First-principles data

[HSE06+D3] FrAlHBr3 (space group P21/c): formation energy per atom = -1.27 eV per atom
[r²SCAN] Sr(N₃)₂ (strontium azide) (space group P2₁/m): formation energy per atom = -0.21 eV per atom [experiment: Sr(N3)2 (Fddd): formation enthalpy 7.193 kJ/mol (thermochemical measurement)]
[HSE06] NaZnAs (space group P4/nmm): formation energy per atom = -0.51 eV per atom
[PBE] Hf₂SnS₅ (space group C2/m), non-spin-polarized: formation energy per atom = -1.28 eV per atom
[HSE06] SiO₂ (silica) (space group Fd3̄m): formation energy per atom = -2.92 eV per atom [experiment: formation enthalpy -905.5 kJ/mol (high cristobalite, 298 K)]
[r2SCANh] Zr₂I₃Br (space group Cm): formation energy per atom = -1.18 eV per atom
[r²SCAN] Ti₄FeSi₃ (space group I4/mcm): formation energy per atom = -0.71 eV per atom
[HSEsol] K₂PdSe₂ (space group Immm): formation energy per atom = -1.06 eV per atom
[r²SCAN] LiEu₂RhN₂ (space group Pmmm): formation energy per atom = -0.81 eV per atom
[r2SCAN+U] Ba₂CoFeO₆ (space group P3̄m1): formation energy per atom = -2.08 eV per atom
[r²SCAN] CaMg3GeN4 (space group Cm): formation energy per atom = -0.85 eV per atom
[r2SCAN+rVV10] RbRh₂VTe₆ (space group P3̄1m): formation energy per atom = -0.53 eV per atom